DFT results

CuHg2BSe4 in No. 82 by r2SCAN → lattice parameter a 5.774 Å, unit-cell parameter c 10.77 Å, theoretical density 7.320 g cm⁻³, mean nearest-neighbor separation 2.276 Å
Zn2GeSiN4 in No. 82, -3% biaxial strain in the (001) plane by r2SCAN → lattice parameter a 4.365 Å, unit-cell parameter c 8.800 Å, theoretical density 5.694 g cm⁻³, mean nearest-neighbor separation 1.821 Å, shortest bond length from Zn to its first coordination sphere 2.007 Å, longest Zn bond length in the first coordination shell 2.010 Å
MgB2SeS3 in No. 8, +1.5% biaxial strain in the (100) plane by HSE06 → lattice parameter a 9.809 Å, b lattice parameter 5.343 Å, unit-cell parameter c 6.962 Å, theoretical density 2.800 g cm⁻³, mean nearest-neighbor separation 2.037 Å, shortest bond length from Mg to its first coordination sphere 2.543 Å
TeS in No. 1, -2% biaxial strain in the (001) plane by PBEsol → lattice parameter a 3.985 Å, b lattice parameter 4.093 Å, unit-cell parameter c 10.62 Å, theoretical density 5.211 g cm⁻³, mean nearest-neighbor separation 2.392 Å, shortest bond length from Te to its first coordination sphere 2.520 Å
t-HfO2 by HSE06 → lattice parameter a 3.576 Å, unit-cell parameter c 5.185 Å, theoretical density 10.54 g cm⁻³, mean nearest-neighbor separation 2.064 Å, shortest bond length from O to its first coordination sphere 2.064 Å, longest O bond length in the first coordination shell 2.064 Å [experiment: HfO2 (phase not stated): density = 10.108 g/cm³ (X-ray diffraction)]
Hf2NbC3 in No. 164 by r2SCAN → lattice parameter a 3.240 Å, unit-cell parameter c 7.943 Å, theoretical density 11.17 g cm⁻³, mean nearest-neighbor separation 2.283 Å, shortest bond length from Nb to its first coordination sphere 2.264 Å, longest Nb bond length in the first coordination shell 2.264 Å
RbMgTlF4 in No. 107 by r2SCAN → lattice parameter a 4.031 Å, unit-cell parameter c 14.04 Å, theoretical density 5.678 g cm⁻³, mean nearest-neighbor separation 2.238 Å, shortest bond length from Tl to its first coordination sphere 2.851 Å, longest Tl bond length in the first coordination shell 3.008 Å
Pb4Cd2Se5Te in No. 164, -0.75% biaxial strain in the (0001) plane by HSE06 → lattice parameter a 4.262 Å, unit-cell parameter c 21.17 Å, theoretical density 7.857 g cm⁻³, mean nearest-neighbor separation 3.002 Å, shortest bond length from Te to its first coordination sphere 3.024 Å, longest Te bond length in the first coordination shell 3.024 Å
MgLa3O in Pm-3m by r2SCAN → lattice parameter a 5.124 Å, theoretical density 5.640 g cm⁻³, mean nearest-neighbor separation 2.774 Å
Mg2SnSiN4 in I-42m, at 8 GPa by r2SCAN → lattice parameter a 4.448 Å, unit-cell parameter c 9.330 Å, theoretical density 4.524 g cm⁻³, mean nearest-neighbor separation 1.856 Å, shortest bond length from N to its first coordination sphere 1.746 Å, longest N bond length in the first coordination shell 1.746 Å
Co2AlSi2 in No. 164 by r2SCAN → lattice parameter a 3.894 Å, unit-cell parameter c 4.583 Å, theoretical density 5.547 g cm⁻³, mean nearest-neighbor separation 2.270 Å
MgHg5Se4Te2 in No. 156 by r2SCAN → lattice parameter a 4.442 Å, unit-cell parameter c 21.79 Å, theoretical density 7.126 g cm⁻³, mean nearest-neighbor separation 2.696 Å
CoSn2 in I4/mcm, +1.5% uniaxial strain along [110] by r2SCAN → lattice parameter a 6.350 Å, unit-cell parameter c 5.406 Å, theoretical density 9.032 g cm⁻³, mean nearest-neighbor separation 2.718 Å, shortest bond length from Co to its first coordination sphere 2.703 Å, longest Co bond length in the first coordination shell 2.739 Å [experiment: unstrained CoSn2 (tetragonal, I4/mcm): a = 6.361, c = 5.45 Å]
Hf2V3Pt in No. 166 by r2SCAN → lattice parameter a 5.081 Å, unit-cell parameter c 13.09 Å, theoretical density 12.00 g cm⁻³, mean nearest-neighbor separation 2.703 Å
CdAs2O6 in No. 162 by PBEsol → lattice parameter a 4.880 Å, unit-cell parameter c 4.889 Å, theoretical density 5.899 g cm⁻³, mean nearest-neighbor separation 1.902 Å [experiment: a = 4.827, c = 4.866 Å (293 K, diffraction)]
chalcopyrite CdGeP2 in No. 122, -1% biaxial strain in the (110) plane by HSE06 → lattice parameter a 5.754 Å, unit-cell parameter c 10.73 Å, theoretical density 4.618 g cm⁻³, mean nearest-neighbor separation 2.380 Å, shortest bond length from Ge to its first coordination sphere 2.323 Å, longest Ge bond length in the first coordination shell 2.331 Å [experiment: unstrained CdGeP2 (I-42d): a = 5.741, c = 10.775 Å; unstrained CdGeP2 (chalcopyrite, I-42d): density = 4.48 g/cm³]
HfAs in No. 129 by PBEsol → lattice parameter a 3.703 Å, unit-cell parameter c 5.560 Å, theoretical density 11.04 g cm⁻³, mean nearest-neighbor separation 2.684 Å
Sn3Si4C3 in No. 8 by r2SCAN → lattice parameter a 20.27 Å, b lattice parameter 3.291 Å, unit-cell parameter c 5.077 Å, theoretical density 5.093 g cm⁻³, mean nearest-neighbor separation 2.083 Å, ∠(a, c) of the conventional cell 103.8 deg
Ruddlesden-Popper Sr3Fe2O6 in No. 139 by r2SCAN (remark: not the ground state) → lattice parameter a 3.893 Å, unit-cell parameter c 19.96 Å, theoretical density 5.166 g cm⁻³, mean nearest-neighbor separation 2.090 Å, shortest bond length from Fe to its first coordination sphere 1.894 Å, longest Fe bond length in the first coordination shell 1.973 Å
LiO2Cl in No. 63, at 3 GPa by HSE06+D3 → lattice parameter a 5.122 Å, b lattice parameter 6.616 Å, unit-cell parameter c 5.870 Å, theoretical density 2.484 g cm⁻³, mean nearest-neighbor separation 1.647 Å, shortest bond length from O to its first coordination sphere 1.540 Å
α-Sn by r2SCAN → lattice parameter a 6.568 Å, theoretical density 5.565 g cm⁻³, mean nearest-neighbor separation 2.844 Å, shortest bond length from Sn to its first coordination sphere 2.844 Å, longest Sn bond length in the first coordination shell 2.844 Å [experiment: a = 6.46 Å (gray tin, diamond, 298 K), density = 5.75 g/cm³ (grey, diamond, 298 K)]
γ-Ge3N4 by r2SCAN → lattice parameter a 8.215 Å, theoretical density 6.563 g cm⁻³, mean nearest-neighbor separation 1.921 Å, average distance between Ge and its 4 nearest neighbours 1.958 Å [experiment: a = 8.213 Å (γ, spinel), density = 6.57 g/cm³ (γ, spinel)]
KBr2 in No. 12 by PBEsol → lattice parameter a 8.762 Å, b lattice parameter 4.905 Å, unit-cell parameter c 11.96 Å, theoretical density 2.715 g cm⁻³, mean nearest-neighbor separation 2.899 Å, ∠(a, c) of the conventional cell 108.9 deg
scheelite LuVO4 by r2SCAN → lattice parameter a 4.970 Å, unit-cell parameter c 10.99 Å, theoretical density 7.093 g cm⁻³, mean nearest-neighbor separation 1.820 Å, average distance between Lu and its 8 nearest neighbours 2.319 Å [experiment: LuVO4 (zircon-type, I41/amd): density = 6.266 g/cm³ (single crystal, 296 K, X-ray density, single-crystal X-ray diffraction)]